Calculations on 3R-zinc thioindate with G0W0 with spin-orbit coupling yield a computed E_gap of 1.35 eV. In experiments on it, the band gap is 2.86 eV (single crystal, optical absorption at room temperature).